Computed values

crystal  symmetry  system  method  calculated bandgap [eV]  observed
Sn3Se2S4  P-1, #2  2D form, 2 layers  HSE06@PBE  1.93  -
MgBr2  -  sheet  DFT (LDA)  4.80  -
InAl2GaO6  R3  -  HSE06@PBE  5.01  -
SnSSe  P3m1, #156  2D form, 3 layers  HSEsol  1.34  SnSSe (alloy, P-3m1): band gap = 1.59 eV (nanostructure, diffuse reflectance)